Simulation summary

- NaFeO2 in P213: r2SCAN+U magnetic moment per atom 0.00 μB/atom; vs experimental value: NaFeO2 (R-3m): saturation moment per atom 1.25 μB (in a saturating field, pulsed-field magnetization to 25 T)
- CrVBO7 in P1: r2SCAN+U magnetic moment per atom 0.00 μB/atom
- CsFeMo2O8 in P-3m1: r2SCAN+U (remark: the magnetic order is undecided) magnetic moment per atom 0.00 μB/atom
- Li5Si in P6/mmm: HSE06 magnetic moment per atom 0.00 μB/atom
- Li2Fe3RuO8 in Cc: HSE06 magnetic moment per atom 0.00 μB/atom
- NiMnTcO4 in Imma: r2SCAN+U magnetic moment per atom 0.00 μB/atom
- SrMn3O4 in Pm-3m: r2SCAN magnetic moment per atom 0.00 μB/atom
- half-Heusler LiMgBi in F-43m: r2SCAN+rVV10 magnetic moment per atom 0.00 μB/atom
- Mn7Pd9 in I4/mmm: r2SCAN magnetic moment per atom 0.28 μB/atom
- Re3S4Br in P-1: r2SCAN+rVV10 magnetic moment per atom 0.00 μB/atom
- NaCrTiO4 in P21/m: r2SCAN+U magnetic moment per atom 0.00 μB/atom
- Ba2InO3Br in P63/mmc: r2SCAN magnetic moment per atom 0.00 μB/atom
- Fe(OH)3·H2O in P1: r2SCAN+U+rVV10 magnetic moment per atom 0.00 μB/atom
- LiMn2Zn2P3 in Cm: r2SCAN+rVV10 magnetic moment per atom 0.00 μB/atom
- LiMnIrH6 in F-43m: r2SCAN magnetic moment per atom 0.00 μB/atom
- RbRuIO6 in Imma: r2SCAN magnetic moment per atom 0.00 μB/atom